First-principles data

MnCo3 (#123), (001) biaxial strain, ε = +1% by PBE -> average DOS within approximately ±0.2 eV of the Fermi level 1.048 states/eV per atom, average vF 2.103 10⁵ m/s, spin polarisation near the Fermi level -58.37 %, highest spin magnetic moment among all atomic sites 3.154 μB, elastic strain energy 1.292 meV per atom, half-trace of the in-plane stress tensor (compression negative) 1.786 GPa [observed: unstrained Co0.75Mn0.25 (alloy, Fm-3m): ordered moment 0.6 μB (for Co, average moment)]
LaAu (#63) by MS2 -> average DOS within approximately ±0.2 eV of the Fermi level 0.720 states/eV per atom, average vF 4.444 10⁵ m/s